When Ca₆SiGeN₂ (Fm-3m) is calculated with LDA, the calculated bandgap is 0.00 eV.
We ran r²SCAN on calcite-type ScBO3 (R-3c) (at 3 GPa) and found that its calculated direct band gap is 4.806 eV.
We ran Stillinger-Weber (force field) on zinc blende CdS (F-43m) (under uniaxial strain of +1% in the [111] direction) and found that its volume is 25.0 Å3/atom. In the lab, unstrained CdS (F-43m) shows a volume of 24.81 Å³/atom (diffraction).
We ran rev-vdW-DF2 on orthorhombic GeS (Pnma) and found that its volume is 20.8 Å3/atom. When GeS (Pnma) is measured, the volume is 20.54 Å³/atom (diffraction).
We ran r2SCAN+rVV10 on Sr₂TaSnO₆ (P4/mmm) (at p = 2.5 GPa) and found that its density of states N(E) averaged over approximately EF ± 0.2 eV is 0.150 states/eV per atom.
When RbSn₂PCl₆ (P4/mmm) is calculated with PBEsol, the volume is 30.1 Å3/atom.
We ran HSE06@PBE on an ultrathin sheet of ordered MoS₀.₅Se₁.₅ (biaxial in-plane strain ε = -1.6%) (remark: doubtful) and found that its E_vac − E_VBM is 5.66 eV.
When Cd₆S₂Se₃Te (P3m1) is calculated with PET-MAD-S 1.6 (machine-learned potential), the incompressibility is 49 GPa.
When FeB₂ (Pnma) (-2% (010) biaxial strain) is calculated with PBEsol (remark: without LO-TO splitting), the maximum zone-center phonon frequency (no LO-TO splitting) is 942 1/cm.
We ran PBE+D3(BJ) on BeZnSeTe (Pmm2) (+3.6% (100) biaxial strain) and found that its a-axis lattice constant is 3.906 Å, its lattice constant b is 4.101 Å, its lattice parameter c is 5.925 Å, its calculated density is 4.915 g cm⁻³, its mean NN distance is 2.467 Å and its d_min(Se–first shell) is 2.413 Å.
When WZ AlAs is calculated with GFN1-xTB (tight binding), the G_VRH is 27.42 GPa, the Young's modulus (Voigt–Reuss–Hill average) is 72.39 GPa, the elastic stiffness c11 is 106.0 GPa, the elastic stiffness c12 is 54.07 GPa, the elastic stiffness c13 is 37.43 GPa and the elastic stiffness c33 is 134.2 GPa. Experiment gives AlAs (F-43m) a shear modulus of 42.4 GPa and a Young's modulus of 116 GPa.
When GaAl (Cmmm) is calculated with optB86b-vdW (remark: doubtful: the k-mesh, or the interpolation on it, may be too coarse), the density of states N(E) averaged over approximately EF ± 0.2 eV is 0.414 states/eV per atom and the mean Fermi velocity ⟨vF⟩ is 14.39 10⁵ m/s.